DFT results

Ti4Pd20AgAu11In4 (space group P2/m), pH: 1 by a Pourbaix diagram (r2SCAN, with tabulated energies of ions and oxides) → energy above the Pourbaix hull at pH = 1 and E = 0.7 V 0.67 eV/atom, dissolved plus gaseous atom fraction on an O- and H-free basis (pH = 1, E = 0.7 V) 22 %, Pilling–Bedworth ratio for the O-containing solids formed at pH 1 and 0.7 V 0.0